Calculated properties

| Compound | Space group | Case | Functional | Remark | Calculated electronic band gap [eV] | lab value |
|---|---|---|---|---|---|---|
| rorisite (CaFCl) | No. 129 | - | PBEsol | - | 5.52 | - |
| LuAlO3 | No. 140 | - | PBE0@PBE | - | 6.60 | - |
| CdHgS2 | No. 160 | - | TPSS | - | 0.29 | - |
| RbZn4As3 | No. 123 | (001) biaxial strain, ε = -0.75% | PBE0 | - | 1.34 | unstrained RbZn4As3 (P4/mmm): band gap = 0.58 eV (polycrystal, Arrhenius fit of intrinsic resistivity above 595 K) |
| Sn2GeSi3N8 | No. 6 | +2.25% biaxial strain in (001), no Poisson relaxation | PBEsol | - | 1.75 | - |
| AlGaMgSe4 | R3m | - | PBE | - | 0.00 | - |
| Mo2S3Se | - | sheet | HSE03 | - | 2.06 | - |
| wurtzite MgO | - | - | HSE06 | - | 4.98 | MgO (rocksalt, Fm-3m): band gap = 7.5 eV (direct) |
| TaReS2Se2 | P-6m2 | - | rev-vdW-DF2 | - | 0.00 | - |
| PtCo2NiB4 | No. 6 | (100) biaxial strain, ε = -0.5% | PBEsol | - | 0.00 | - |
| YTiS3 | No. 221 | - | PBE | - | 0.00 | - |
| ZnCdBi4O12 | No. 6 | (100) biaxial strain, ε = +0.8% | RPBE | doubtful: the gap is so narrow that the bands may be crossed or inverted | 0.03 | - |
| 3C-SiC | No. 216 | +2.4% shear deformation between [001] and [110] | GW (G0W0@PBE) | - | 2.11 | unstrained SiC (3C, F-43m): band gap = 2.2 eV (bulk) |
| Mg2Zn3S4Se | No. 160 | at the lattice parameters of Cd2Zn3S4Se | HSEsol | - | 2.60 | - |
| CdZnSn2O6 | No. 146 | (10-10) biaxial strain, ε = -2.25% | HSE06@PBE | - | 2.98 | - |
| Zr3Si3N8 | No. 146 | +1.6% uniaxial strain parallel to [0001] | HSE06@PBE | - | 3.78 | - |
| TaWCo6 | P-6m2 | +1.5% biaxial strain in the (0001) plane | LDA | - | 0.00 | - |
| WMoS4 | P-3m1 | +1% biaxial strain in the (0001) plane | HSE06@PBE | - | 1.26 | unstrained WMoS4 (alloy, P63/mmc): band gap = 1.4 eV (photoluminescence at ambient conditions) |
| BeZnSeTe | Pmm2 | - | PBE+D3(BJ) | - | 1.44 | - |
| GaLuO3 | Cm | - | vdW-DF-cx | doubtful: the cells may differ in a second way, such as a distortion that only some of them made, so their differences needn't come from the stated change | 2.45 | - |
| Ti3CN2 | No. 139 | at the lattice parameters of Hf3CN2 | WC | - | 0.00 | - |
| HfZr2TiN4 | No. 25 | - | HSE06 | - | 0.00 | - |
| Na2LiF3 | No. 164 | (0001) biaxial strain, ε = +1% | PBEsol+D3(BJ) | - | 6.78 | - |
| Ag3CuNi2Sn2 | No. 115 | uniaxial strain ∥ [100]: +1.6%, transverse dimensions constant | r2SCAN | - | 0.00 | - |